Calculated properties

r2SCAN gives Al2(CN2)3 (space group R-3c) a G of 58 GPa and a Young modulus of 149 GPa.

r2SCAN predicts that hexagonal MnNiGa (space group P63/mmc) has a bulk modulus B0 of 139 GPa. Measurements on it find a bulk modulus of 93.7 GPa (hexagonal, low-pressure, 300 K, synchrotron powder XRD in diamond anvil cell).